Calculations on MgIn2GeO6 (R3, No. 146) with an optimally tuned hybrid with spin-orbit coupling yield a computed E_gap of 4.47 eV.
In experiments on TlAsS2 (P21/c), the band gap is 2.25 eV (lorandite, single crystal, polarized optical spectroscopy). Calculations on TlAsS2 (P21/c) with HSE06 yield a computed E_gap of 2.18 eV.
With G0W0 with spin-orbit coupling, we obtain for ZnIn2SnAs4 (I-42m) a computed E_gap of 0.36 eV.
Calculations on ZrAuAl (Pnma, No. 62) with r2SCAN yield a computed E_gap of 0.00 eV.